| Compound | Space group | System | Method | Remark | Largest spin moment on one atom [μB] | measured |
|---|---|---|---|---|---|---|
| D019 Co3W | No. 194 | - | AM05 | doubtful: the smearing may have much effect on the result | 0.001 | - |
| Sb2SSeI2 | No. 31 | neutral S_Sb center (3-fold site), 24-atom supercell | PBE+D3(BJ) | - | 0.224 | - |
| Ga3AlP3As | R3m | neutral Ga vacancy (site 3 of 3), 32-atom cell | DFT (PBE) | - | 0.133 | - |
| alpha-Al2O3 | No. 167 | W_Al center, 1 in every 16 substituted | DFT (PBE) | doubtful | 2.232 | - |
| AlFe3 | No. 225 | - | DFT-LDA | - | 2.190 | ordered moment = 2.14 μB (D03, for Fe, the other Fe site, not Fe1) |
| CrSiTe3 | R-3 | sheet, 2 layers | rVV10 | - | 3.003 | - |
| MgZnO2 | R-3m | N substituting for O, 1 in 14 | DFT (PBEsol) | doubtful | 0.375 | - |
| stishovite (SiO2) | P42/mnm | N substituting for O, under +1% of biaxial strain in the (001) plane, 1 in 16 | DFT (PBE) | doubtful | 0.543 | - |
| Co2FeSi | Fm-3m | - | DFT (PBE) | - | 2.736 | ordered moment = 2.6 μB (L2_1 full Heusler, for Fe, 300 K, XMCD at L2) |
| MnI2 | No. 164 | - | rev-vdW-DF2 | not the ground state | 4.338 | ordered moment = 4.6 μB (trigonal, for Mn, 1.3 K) |
| scacchite (MnCl2) | - | freestanding sheet, 1 ML | LDA (VWN)+U | not the ground state | 4.571 | - |
| ScSbS3 | - | Pb substituting for Sc in a sheet, 14.3% Pb | DFT (PBEsol) | - | 0.122 | - |